Computed values

When tetragonal TiMn2Ga [#123] is calculated with WC, the N(E) within ~0.2 eV of EF is 0.516 states/eV per atom, the mean magnitude of the group velocity on the Fermi surface is 2.509 10⁵ m/s, the near-EF spin polarization is -53.95 % and the largest single-site spin moment (m_max) is 1.748 μ_B.
When hexagonal LaCuAl [#187] is calculated with MS-PBEl, the N(E) within ~0.2 eV of EF is 1.025 states/eV per atom and the mean magnitude of the group velocity on the Fermi surface is 2.925 10⁵ m/s.
When hexagonal VCo3B2 [#191] is calculated with HSE06, the theoretical bandgap is 0.00 eV.
We ran HSE06 on Ti2ScN [R3m] (remark: doubtful: it includes the strain energy of another functional's geometry) and found that its formation energy per atom is -0.96 eV/atom.
We ran WC on tetragonal Ni2Al3 [#139] and found that its mean atomic volume is 12.5 Å³ per atom.
We ran PBEsol on pyrochlore Lu2V2O7 (pressurized to 4 GPa) and found that its mean atomic volume is 10.7 Å³ per atom.
When 2H-indium arsenide (uniaxial [0001] strain of +3%) is calculated with PBEsol, the theoretical bandgap is 0.00 eV. Measurements on InAs (wurtzite, P63mc) find a band gap of 0.48 eV (nanostructure, 10 K, polarized photocurrent spectroscopy).
We ran M08-SO on trigonal Mg2HgMnTe4 [#156] (remark: not the ground state) and found that its theoretical bandgap is 2.90 eV.